Computed values

At the HSE06 hybrid DFT level, MgInBr$_{3}$ [Pnma, #62] shows a calculated least direct gap of 3.02 eV and a calculated band gap with spin-orbit coupling of 2.62 eV. At the HSE06 hybrid DFT level, Sr$_{3}$GaN$_{3}$ [P6$_{3}$/m, #176] shows a calculated least direct gap of 1.53 eV. According to HSE06 hybrid DFT, CuZn3InS5 [P1] has a calculated least direct gap of 2.18 eV. According to r2SCAN+rVV10, Ge2ON2 [Cmc21] has a calculated least direct gap of 3.58 eV. At the r2SCAN meta-GGA level, silver ditungstate [P$\bar{1}$, #2] shows a calculated least direct gap of 1.88 eV. According to r2SCANh, TbBiV$_{2}$O$_{8}$ [I$\bar{4}$m2, #119] (remark: 4f levels left out) has a calculated least direct gap of 4.26 eV. Experiment gives TbBiV2O8 (alloy, I41/amd) a band gap of 2.62 eV (diffuse reflectance). At the HSE06 hybrid DFT level, CaGe(PO$_{4}$)$_{2}$ [C2/c, #15] shows a calculated least direct gap of 6.62 eV. According to HSE06 hybrid DFT, Lu$_{3}$AlO$_{6}$ [Cmc2$_{1}$, #36] has a calculated least direct gap of 5.89 eV and a calculated band gap with spin-orbit coupling of 5.78 eV. According to HSE06 hybrid DFT, PtCr$_{2}$O$_{8}$ [C2/m, #12] has a calculated least direct gap of 2.47 eV. According to HSE06 hybrid DFT, chalcopyrite copper gallium diselenide has a calculated least direct gap of 1.34 eV and a calculated band gap with spin-orbit coupling of 1.27 eV. Experimentally, it has a band gap of 1.68 eV (chalcopyrite) and a band gap of 1.63 eV. At the r2SCAN meta-GGA level, ordered Mg$_{0.5}$Zn$_{0.5}$Se [I$\bar{4}$2d, #122] shows a calculated least direct gap of 2.59 eV. According to r2SCANh, CuIn$_{3}$Sb$_{2}$Te$_{2}$ [P$\bar{4}$m2, #115] has a calculated least direct gap of 0.58 eV, a density of 5.78 g/cm³ and an energy above competing phases of 10 meV/atom. At the HSE06 hybrid DFT level, Pb$_{2}$CdO$_{2}$Br$_{2}$ [C2/m, #12] shows a calculated least direct gap of 3.31 eV. According to HSE06 hybrid DFT, clinopyroxene Ge2NaO6Sc has a calculated least direct gap of 5.70 eV and a calculated band gap with spin-orbit coupling of 5.63 eV. At the HSE06 hybrid DFT level, half-Heusler HoPtSb (remark: 4f levels left out) shows a calculated least direct gap of 0.73 eV. According to HSE06 hybrid DFT, Cs2SiSe4 [C2/m] has a calculated least direct gap of 2.98 eV and a calculated band gap with spin-orbit coupling of 2.91 eV. At the HSE06 hybrid DFT level, KAgTeS$_{3}$ [P2$_{1}$/c, #14] shows a calculated least direct gap of 2.73 eV and a calculated band gap with spin-orbit coupling of 2.65 eV. In experiments on KAgTeS3 (β), the band gap is 2.4 eV. At the r2SCAN+rVV10 level, tetradymite-type Bi2Te2Se [R-3m] shows a calculated least direct gap of 0.54 eV. Experimentally, Bi2Te2Se (R-3m) has a band gap of 0.3 eV (n-type). At the HSE06 hybrid DFT level, sodium hexatitanate [C2/m, #12] shows a calculated least direct gap of 4.65 eV. As measured, it has a band gap of 3.5 eV (powder). According to HSE06 hybrid DFT, CaPtO3 [Cmcm] has a calculated least direct gap of 3.23 eV and a calculated band gap with spin-orbit coupling of 3.17 eV. According to HSE06 hybrid DFT, Cs$_{2}$Mg$_{3}$SnP$_{4}$ [Cm, #8] has a calculated least direct gap of 0.78 eV and a calculated band gap with spin-orbit coupling of 0.78 eV. According to HSE06 hybrid DFT, Ag$_{2}$HgGeSeS$_{3}$ [Pc, #7] has a calculated least direct gap of 1.44 eV and a calculated band gap with spin-orbit coupling of 1.42 eV. According to HSE06 hybrid DFT, Bi$_{8}$In$_{3}$Nb$_{4}$MoO$_{28}$ [P1, #1] has a calculated least direct gap of 1.53 eV. According to r2SCAN+D4, Ge$_{2}$Sb$_{2}$S$_{5}$ [P$\bar{3}$m1, #164] has a calculated least direct gap of 0.60 eV. At the HSE06 hybrid DFT level, Ca$_{2}$HfO$_{4}$ [Pbam, #55] shows a calculated least direct gap of 5.49 eV and a calculated band gap with spin-orbit coupling of 5.48 eV. At the r2SCANh level, Ba$_{2}$HfS$_{4}$ [I4/mmm, #139] shows a calculated least direct gap of 1.88 eV, a density of 5.00 g/cm³ and an energy above competing phases of -3 meV/atom. At the HSE06 hybrid DFT level, SrZn$_{2}$As$_{2}$ [P$\bar{3}$m1, #164] shows a calculated least direct gap of 1.15 eV. According to HSE06 hybrid DFT, alpha-zinc metaphosphate has a calculated least direct gap of 7.19 eV. At the HSE06 hybrid DFT level, NH4NO3 [P-421m] shows a calculated least direct gap of 5.62 eV. At the HSE06 hybrid DFT level, NaSmGeO4 [Pnma] (remark: 4f levels left out) shows a calculated least direct gap of 5.54 eV. At the HSE06 hybrid DFT level, ordered Mg$_{0.5}$Cd$_{0.5}$Te$_{0.5}$S$_{0.5}$ [P3m1, #156] shows a calculated least direct gap of 1.67 eV and a calculated band gap with spin-orbit coupling of 1.37 eV. At the HSE06 hybrid DFT level, Ag24NiSb7O32 [C2] shows a calculated least direct gap of 0.67 eV.